DFT results

compound, space group, case, observed, theory, remark, average volume per atom [Å³/atom]
Cd2GaBiO6, "R3, rhombohedral", -, -, TPSSh, -, 12.3
Au6In2Ag, C2/m, -, -, r2SCAN, -, 18.5
Fe2Pt3Ni2, Cm, -1% biaxial strain in the (010) plane, -, PBEsol, -, 12.7
LaAgO3, "Pm-3m, cubic", -, -, MS-PBEl, -, 13.6
Al2SeS, "P2/m, monoclinic", -, -, r2SCAN, -, 24.9
Zr4Fe7Ge6, "Im-3m, cubic", +3% biaxial strain in the (001) plane, -, r2SCAN, -, 15.7
Cs4TiO4, "C2/m, monoclinic", -, -, MACE-MPA-0 (machine-learned potential), doubtful: it relaxed to a cell whose proportions differ from the given one's by over 8%, 27.8
Zr3W3C5, "Cm, monoclinic", -2% biaxial strain in the (001) plane, -, rev-vdW-DF2, -, 12.2
Al2NP, "R3m, rhombohedral", at 4 GPa, -, TM, -, 14.3
HfTi2S2Se4, P3m1, -, -, r2SCAN+D3(BJ), -, 22.0
Ni3Fe, I4/mmm, -, Ni3Fe (Pm-3m): volume = 11.14 Å³/atom (diffraction), r2SCAN+rVV10, -, 10.7
CuPS3, P42/mnm, at 3 GPa, -, PBEsol, -, 18.5